First-principles data

When Mg₃ZnO₄ (space group Cmmm) is calculated with optB88-vdW, the Voigt–Reuss–Hill shear modulus is 106.9 GPa, the VRH-averaged elastic modulus E is 259.7 GPa, the energy relative to the R-3m phase is -4.47 meV atom⁻¹, the Poisson's ratio (Voigt–Reuss–Hill average) is 0.215 and the longitudinal sound velocity vl (polycrystalline) is 8.267 km s⁻¹.
We ran LDA on Na3AgO (space group Pm-3m) and found that its Voigt–Reuss–Hill shear modulus is 22.14 GPa, its VRH-averaged elastic modulus E is 55.34 GPa, its elastic stiffness coefficient c11 is 73.42 GPa, its elastic stiffness coefficient c12 is 18.58 GPa and its elastic stiffness coefficient c44 is 19.18 GPa.
We ran r²SCAN on B₆N₅P (space group Cm) and found that its Voigt–Reuss–Hill shear modulus is 304.8 GPa, its VRH-averaged elastic modulus E is 692.4 GPa, its Poisson's ratio (Voigt–Reuss–Hill average) is 0.136, its Vickers hardness predicted by an empirical model is 46.02 GPa and its longitudinal sound velocity vl (polycrystalline) is 14.66 km s⁻¹.
When B₆AlSb₇ (space group R3) is calculated with SevenNet-l3i5 (machine-learned potential), the Voigt–Reuss–Hill shear modulus is 47.16 GPa, the VRH-averaged elastic modulus E is 117.0 GPa, the elastic stiffness coefficient c11 is 140.9 GPa, the elastic stiffness coefficient c12 is 42.47 GPa, the elastic stiffness coefficient c13 is 37.97 GPa and the elastic stiffness coefficient c33 is 159.6 GPa.
In experiments on PbTe (Fm-3m), the shear modulus is 22.6 GPa, the Young's modulus is 56 GPa (cubic, polycrystal, 293 K, isotropic average from single-crystal data), the C11 is 105.3 GPa (altaite, 298 K), the C12 is 7 GPa (single crystal, 300 K), the C44 is 13.2 GPa (300 K) and the longitudinal speed of sound is 2900 m/s, or 2.9 km/s (NaCl type). When rock-salt PbTe (space group Fm-3m) is calculated with LDA, the Voigt–Reuss–Hill shear modulus is 29.81 GPa, the VRH-averaged elastic modulus E is 74.36 GPa, the elastic stiffness coefficient c11 is 138.5 GPa, the elastic stiffness coefficient c12 is 4.22 GPa, the elastic stiffness coefficient c44 is 16.08 GPa and the longitudinal sound velocity vl (polycrystalline) is 3.209 km s⁻¹.
When RhCo (space group P3m1) (P3m1 chemical order, 38% hetero-pairs) is calculated with MACE-MPA-0 (machine-learned potential), the Voigt–Reuss–Hill shear modulus is 113.5 GPa, the VRH-averaged elastic modulus E is 292.0 GPa, the max. Γ phonon freq. (computed cell) is 255.0 cm^-1 and the energy relative to the ordered P63/mmc structure is 4.774 meV atom⁻¹.
We ran MACE-MPA-0 (machine-learned potential) on cubic perovskite CsGeBr₃ and found that its Voigt–Reuss–Hill shear modulus is 13.56 GPa, its VRH-averaged elastic modulus E is 33.95 GPa, its elastic stiffness coefficient c11 is 49.74 GPa, its elastic stiffness coefficient c12 is 9.33 GPa, its elastic stiffness coefficient c44 is 10.33 GPa and its Poisson's ratio (Voigt–Reuss–Hill average) is 0.252.
When MgCd3S2Se2 (space group P3m1) is calculated with PET-OMAD-S (machine-learned potential), the Voigt–Reuss–Hill shear modulus is 13.75 GPa, the VRH-averaged elastic modulus E is 37.97 GPa, the elastic stiffness coefficient c11 is 73.24 GPa, the elastic stiffness coefficient c12 is 46.90 GPa, the elastic stiffness coefficient c13 is 39.10 GPa and the elastic stiffness coefficient c33 is 82.08 GPa.
When antiperovskite Rb₃AuO (space group Pm-3m) is calculated with SevenNet-0 (machine-learned potential), the Voigt–Reuss–Hill shear modulus is 10.22 GPa, the VRH-averaged elastic modulus E is 26.14 GPa, the elastic stiffness coefficient c11 is 34.75 GPa, the elastic stiffness coefficient c12 is 12.17 GPa, the elastic stiffness coefficient c44 is 9.56 GPa and the Poisson's ratio (Voigt–Reuss–Hill average) is 0.279.
We ran PET-OMat-S (machine-learned potential) on NbMo₂ (space group P-3m1) and found that its Voigt–Reuss–Hill shear modulus is 82.12 GPa, its VRH-averaged elastic modulus E is 219.7 GPa, its elastic stiffness coefficient c11 is 331.9 GPa, its elastic stiffness coefficient c12 is 167.6 GPa, its elastic stiffness coefficient c13 is 183.0 GPa and its elastic stiffness coefficient c33 is 301.6 GPa.
We ran PBEsol on Ge₂SSe (space group R-3m) and found that its Voigt–Reuss–Hill shear modulus is 51.43 GPa, its VRH-averaged elastic modulus E is 123.6 GPa, its elastic stiffness coefficient c11 is 134.1 GPa, its elastic stiffness coefficient c12 is 28.26 GPa, its elastic stiffness coefficient c13 is 46.05 GPa and its elastic stiffness coefficient c33 is 113.4 GPa.
When ZnInPS (space group R3m) is calculated with PET-OMAD-S (machine-learned potential), the Voigt–Reuss–Hill shear modulus is 30.25 GPa, the VRH-averaged elastic modulus E is 78.79 GPa, the elastic stiffness coefficient c11 is 113.1 GPa, the elastic stiffness coefficient c12 is 45.30 GPa, the elastic stiffness coefficient c13 is 38.48 GPa and the elastic stiffness coefficient c33 is 126.9 GPa.